KAl2PS6 in #97 was studied in DFT-r2SCAN, where its bulk modulus equals 14 GPa.
Within r2SCAN+rVV10, P8Cl in #12 is found to have a bulk modulus of 29 GPa.
GdCo2Si2 in #139 was studied in DFT-r2SCAN, where its bulk modulus equals 150 GPa.
Within DFT-PBE, Sc3OsC4 in #71 is found to have a bulk modulus of 191 GPa.
Pr3Pt3Bi4 in #220 was studied in DFT-r2SCAN, where its bulk modulus equals 80 GPa.
In the lab, BeAl2O4 (Pnma) shows a bulk modulus of 242 GPa (high-pressure X-ray diffraction). BeAl2O4 in #186 was studied in DFT-r2SCAN, where its bulk modulus equals 233 GPa.
Within DFT-r2SCAN, BaMn2P2 in #139 is found to have a bulk modulus of 55 GPa.
VRe2 in #164 (no spin) was studied in DFT-r2SCAN, where its bulk modulus equals 331 GPa.